Computed values

We ran r2SCAN+rVV10 on Ni₃C₁₄Te₆ (space group #147) and found that its theoretical bandgap is 0.00 eV.

When TiCu₃LiS₄ (space group #215) is calculated with DFT-HSE06, the theoretical bandgap is 2.57 eV. In experiments on it, the band gap is 2.23 eV (powder, diffuse reflectance).